First-principles data

rhombohedral LuKS2 in R-3m was studied in PBEsol, where its V/N equals 24.0 Å^3/atom. When LuKS2 (R-3m) is measured, the volume is 24.61 Å³/atom (301 K, diffraction).

Within LDA, Pb2Si6C7Ge in P3m1 is found to have a V/N of 13.2 Å^3/atom.

Within r2SCAN, B2 LaCd is found to have a C44 of 32.48 GPa, a polycrystalline Poisson's ratio ν (Hill average) of 0.317, a longitudinal wave speed c_L in a polycrystal of 3.227 km/s, a S-wave velocity of the polycrystalline material of 1.669 km/s and a Debye temperature Θ_D from the average sound velocity of 178.2 K.

Within PBEsol, trigonal GaIn2PAs2 in P3m1 is found to have a unit-cell edge length a of 4.156 angstrom, a unit-cell parameter c of 10.21 angstrom, a mass density of 5.223 g/cm3 and an average nearest-neighbor distance ⟨d_NN⟩ of 2.506 angstrom.

tetragonal ZrHf3O8 in P-4m2 was studied in PBEsol, where its unit-cell edge length a equals 3.565 angstrom, its unit-cell parameter c equals 10.30 angstrom, its mass density equals 9.568 g/cm3 and its average nearest-neighbor distance ⟨d_NN⟩ equals 2.064 angstrom.

Within PBEsol, Heusler SnCo2Zr in Fm-3m is found to have a Debye temperature Θ_D from the average sound velocity of 406.4 K.

Within PBEsol, trigonal Sn2ZnNi in P-3m1 (at p = 5 GPa) is found to have a theoretical band gap E_g of 0.00 eV.

trigonal GaInP2 in P3m1 (+3% equibiaxial strain in (0001)) was studied in PBE, where its directionally averaged hole effective mass (harmonic mean) equals 0.132 m0, its ΔE vs. the undeformed cell equals 17.86 meV per atom and its mean biaxial stress (tension positive) equals 3.904 GPa.

Within LDA, monoclinic AlGaIn2N4 in Pc (-0.8% equibiaxial strain in (001)) is found to have a theoretical band gap E_g of 1.01 eV.

monoclinic VNbO5 in Cm (at p = 4 GPa) was studied in PBEsol, where its electron band mass equals 1.10 m0.

Within PBE0@PBE, β-GaAlO3 in C2/m (+3% uniaxial strain along [010]) is found to have a theoretical band gap E_g of 5.44 eV. When GaAlO3 (alloy, R-3c) is measured, the band gap is 6.45 eV (film, XPS energy-loss onset).

Within PBE, orthorhombic IrFeP in Amm2 (remark: doubtful) is found to have a mean density of states in a window of roughly ±0.2 eV centred on E_F of 0.393 states/eV per atom and a spin polarization near E_F of -59.50 %.

24R-SiC (+1.5% uniaxial strain parallel to [11-20]) was studied in PBE, where its directionally averaged hole effective mass (harmonic mean) equals 0.560 m0, its ΔE vs. the undeformed cell equals 3.165 meV per atom and its uniaxial tensile stress (negative in compression) equals 6.588 GPa. Measurements on unstrained SiC (alpha, wurtzite, P63mc) find a hole mass of 1 m_e (300 K).

Within MACE-MPA-0 (machine-learned potential), orthorhombic Sb2RuFeO6 in Pmm2 (remark: without LO-TO splitting) is found to have a highest Γ-point phonon frequency of 680 cm^-1.

Within PET-OMat-S+D3(BJ) (machine-learned potential), trigonal Zr2N2S in P-3m1 (+2.4% equibiaxial strain in (11-20)) is found to have a ΔE vs. the undeformed cell of 13.64 meV per atom and a mean biaxial stress (tension positive) of 6.232 GPa.

PdZnP4 in Pc (-1% uniaxial strain along [001]) was studied in PET-MAD-S 1.6 (machine-learned potential), where its V/N equals 16.9 Å^3/atom.

orthorhombic ZnCdSSe in Pmm2 was studied in r2SCAN, where its ε_s equals 9.5.

A two-dimensional crystal of In4N3Cl3 was studied in HSE06@PBE (remark: doubtful), where its electron affinity (EA) equals 4.27 eV.

Within MS2, a two-dimensional crystal of GeBiSbTe4 (remark: doubtful) is found to have an electron affinity (EA) of 4.41 eV.

wurtzite InAs was studied in PBEsol, where its S-wave velocity of the polycrystalline material equals 2.132 km/s and its Debye temperature Θ_D from the average sound velocity equals 232.8 K. In experiments on InAs (F-43m), the transverse speed of sound is 2.35 km/s. In experiments on InAs (zincblende, F-43m), the Debye temperature is 251 K (calorimetric, low-temperature limit).

Within vdW-DF-cx, orthorhombic InB3N3P in Pmm2 (remark: doubtful: the gap is so narrow that the bands may be inverted) is found to have an electron band mass of 0.53 m0.

orthorhombic Ni4Co2FeMn in Pmm2 (+1% equibiaxial strain in (010)) was studied in RPBE, where its mean density of states in a window of roughly ±0.2 eV centred on E_F equals 0.856 states/eV per atom, its spin polarization near E_F equals -44.16 % and its maximum site-projected spin moment equals 3.231 Bohr magnetons.

Within PBE, orthorhombic Au2Pd2Pt3Ni in Fmm2 is found to have a net magnetic moment μ of 0.20 Bohr magnetons per atom.

vacancy-ordered double perovskite Cs2SnBr6 in Fm-3m was studied in HSE06, where its theoretical minimum direct band gap equals 2.372 eV.